First-principles data

| compound | space group | system | theory | remark | volume [Å3/atom] | experiment |
|---|---|---|---|---|---|---|
| strontium indium selenide SrIn2Se4 | I422, tetragonal | - | DFT-r2SCAN | - | 29.7 | - |
| barium indium phosphide BaIn2P2 | P6_3/mmc, hexagonal | - | SCAN+rVV10 | - | 27.6 | BaIn2P2 (P21/m): volume = 26.92 Å³/atom (90 K, diffraction) |
| MnPt (platinum manganese) | Pmma, orthorhombic | - | r2SCAN+rVV10 | - | 14.8 | MnPt (P4/mmm): volume = 14.66 Å³/atom (diffraction) |
| BaAg5 | F-43m | - | HISS | - | 22.7 | BaAg5 (P6/mmm): volume = 21.94 Å³/atom (diffraction) |
| InGa3P3Sb | Pm | - | BEEF-vdW | - | 24.7 | - |
| B4NAs3 | Pmm2, orthorhombic | - | DFT (LDA) | - | 11.2 | - |
| tungsten indium gallium oxide W2InGaO8 | Imm2, orthorhombic | - | SevenNet-l3i5 (machine-learned potential) | - | 12.0 | - |
| Cr2In intermetallic | I4/mmm, tetragonal | - | DFT-r2SCAN | - | 14.4 | - |
| Lu2O3 | R-3 | - | DFT-r2SCAN | - | 14.4 | Lu2O3 (I213): volume = 14.02 Å³/atom (diffraction) |
| Hf3N | P6322 | - | DFT-HSE06 | - | 17.5 | - |
| beryllium magnesium selenide BeMg3Se4 | I-42m, tetragonal | - | MACE-MPA-0 (machine-learned potential) | - | 24.5 | - |
| Cs2HgGeSe4 | I-42m | -3.6% uniaxial strain along [110] | DFT-r2SCAN | - | 32.8 | - |
| CuGa3As2Te2 | P-4m2 | - | MS2 | - | 24.8 | - |
| Ba2SrCd2 intermetallic | P-3m1, trigonal | - | AM05 | - | 41.1 | - |
| TlSiS3 | P-31m | - | PET-OMat-S+D3(BJ) (machine-learned potential) | - | 22.5 | - |
| Zn2SSe | P3m1, trigonal | under uniaxial strain of +0.75% in the [0001] direction | DFT-PBEsol | - | 20.8 | - |
| Na2InAlSe4 | I-4 | - | DFT (LDA) | - | 26.9 | - |
| Pt2AuZn3 intermetallic | P4/mmm, tetragonal | 3 GPa | r2SCAN+SOC | - | 14.4 | - |
| Mg2In2BrCl5 | I4/mmm, tetragonal | - | DFT-r2SCAN | - | 25.4 | - |
| Ga3NPSb | P3m1, trigonal | 8 GPa | mBEEF | - | 18.1 | - |
| BiN2F5 | Immm | - | PBEsol+D3 | doubtful: it relaxed to a cell whose proportions differ from the given one's by over 8% | 15.5 | - |
| rutile TiO2 | P42/mnm | - | PET-OMAD-S (machine-learned potential) | - | 10.3 | volume = 10.40 Å³/atom (diffraction) |
| La6Sb3Se2S | C2/m | - | CHGNet 0.3.0 (machine-learned potential) | - | 31.2 | - |
| La3Tl3S3TeSe2 | Cm, monoclinic | - | DFT-HSE06 | - | 32.0 | - |